## GaAlCr$_{4}$ [P4/mmm], 1/1 superlattice
AM05 results
DOS within ~0.4 eV of E$_{F}$: 0.774 states/eV per atom
highest spin moment of any atom: 0.000 Bohr magnetons

## Ru$_{3}$V [Pm$\bar{3}$m]
MACE-MPA-0 (machine-learned potential) results
G$_{Hill}$: 112.5 GPa
VRH Young's modulus: 295.4 GPa
elastic stiffness coefficient c$_{11}$: 361.8 GPa
elastic stiffness coefficient c$_{12}$: 212.8 GPa
elastic stiffness coefficient c$_{44}$: 148.4 GPa
highest zone-center phonon frequency of the computed cell: 146.3 cm^-1

## Mo$_{2}$B$_{3}$ [Cmcm]
DFT-PBEsol results
E$_{f}$: -0.45 eV/atom

## In$_{2}$Ag [P6$_{3}$/mmc]
DFT (r2SCAN) results
mean atomic volume: 22.5 Å3/atom
experiment: In2Ag (I4/mcm): volume 22.17 Å³/atom (diffraction)

## ZrSeHI, nanosheet, bilayer, parallel stacking, Se over Zr
HSE06+D3 results
remark: doubtful
E$_{vac}$ − E$_{CBM}$: 2.33 eV

## AlAu [P2$_{1}$/m]
hybrid DFT (HSE06) results
calculated band gap: 0.00 eV
experiment: band gap 0 eV (monoclinic B31, metallic, no gap)

## In$_{2}$RhY [Cmcm]
PBEsol+DMFT results
maximum PM-phase persistent d-shell moment: 0.000 Bohr magnetons
maximum instantaneous local moment of a d shell: 1.147 Bohr magnetons
quasiparticle mass enhancement factor m*/m$_{b}$: 1.024

## Pb$_{2}$Ca$_{2}$AsP [P4mm]
PET-OMAD-S (machine-learned potential) results
mean atomic volume: 27.5 Å3/atom

## AgPtIr$_{2}$W$_{2}$Mo$_{2}$ [Pmm2], 1/1 superlattice
SG4 results
E$_{f}$: -0.10 eV/atom

## WPt2 [Immm]
OFR2 results
remark: doubtful: it includes the strain energy of another functional's geometry
E$_{f}$: -0.35 eV/atom

## Zn$_{4}$HgCdSe$_{2}$Te$_{4}$ [C222], 1/1 superlattice
DFT (r2SCAN) results
calculated density: 6.648 g cm⁻³
nearest-neighbor distance averaged over all atoms: 2.650 angstrom
length of lattice vector a: 4.250 angstrom
b-axis length: 7.435 angstrom
c lattice constant: 19.65 angstrom
mean separation ⟨d⟩ between cadmium and its 4 closest neighbors: 2.835 angstrom

## Mo$_{2}$Nb [P$\bar{3}$m1]
DFT-PBEsol results
mean atomic volume: 16.0 Å3/atom

## In$_{2}$AsP [P4/nmm], 2/2 superlattice
DFT (r2SCAN) results
mean atomic volume: 21.9 Å3/atom

## Cd$_{2}$Ag$_{2}$ScLaP$_{4}$ [P3m1], 2/2 superlattice
DFT (r2SCAN) results
direction-averaged hole mass m$_{h}$ (harmonic mean): 0.227 m0

## CuNiLaNaAs$_{2}$ [P$\bar{6}$m2], 2/2 superlattice
DFT-PBEsol results
K$_{0}$: 56 GPa

## In$_{2}$Co [I4/mcm]
PBEsol+DMFT results
maximum PM-phase persistent d-shell moment: 0.230 Bohr magnetons
maximum instantaneous local moment of a d shell: 1.402 Bohr magnetons
quasiparticle mass enhancement factor m*/m$_{b}$: 1.401